RuSb in Pnma, #62, +2.4% (010) biaxial strain; CHGNet 0.3.0 (machine-learned potential) (remark: doubtful: it relaxed to a cell whose proportions differ from the given one's by over 8%); strain energy E_s 4.145 meV atom⁻¹; mean biaxial stress (tension positive) 1.509 GPa
Lu4InGaN2 in P-6m2, #187, with the lattice vectors of Y4InGaN2; r2SCAN; bulk modulus B_0 68 GPa
Ti4AuZn3 in P4/mmm, #123; PBEsol; theoretical band gap 0.00 eV
YCr4Cu3O12 in Im-3; r2SCAN+rVV10 (remark: doubtful); magnetic moment per atom 0.30 μB per atom
Nb2As2P in Cm, #8; PET-OMat-S (machine-learned potential); minimum optical phonon frequency ω_min at the Γ point (imaginary modes negative) 102.4 1/cm
LiLa2RuO6 in P21/c, -2% uniaxial strain along [100]; PBEsol; average volume per atom 12.0 Å^3/atom [expt.: unstrained LiLa2RuO6 (P21/c): volume = 12.20 Å³/atom (diffraction)]
Yb2PdAuSb2 in P-4m2; HSE06; formation energy -0.91 eV per atom
WPt2Co in Cmcm, #63, under 4 GPa; r2SCAN+rVV10 (remark: doubtful); average volume per atom 13.9 Å^3/atom